Calculated properties

Crystal & Symmetry & Case & Functional & Result & lab value \\
\hline
triclinic BeCu₂GeTe₃Se & P1 & - & PBEsol & Voigt–Reuss–Hill shear modulus 30.02 GPa; polycrystalline Young's modulus (Hill) 77.54 GPa; highest phonon frequency at q = 0 for the cell used in the calculation 467.2 cm⁻¹; mixing energy relative to BeCu₂GeTe₄ and BeCu₂GeSe₄ in the I-4 structure 10.41 meV per atom; Poisson's ratio νH in the Hill approximation 0.292; isotropic aggregate VP 4.164 km/s & - \\
monoclinic La₂ScZrP₄ & P2/m & - & PBEsol & enthalpy of formation -1.5 eV/atom & - \\
tetragonal Ag₃In & I4/mmm & - & r2SCAN+rVV10 & volume 18 Å³ per atom & Ag3In (Pm-3m): volume = 17.79 Å³/atom (diffraction) \\
SiN2 & Pa-3 & +1.5% uniaxial strain along [110] & HSE06 & computed band-gap energy 6.6 eV & - \\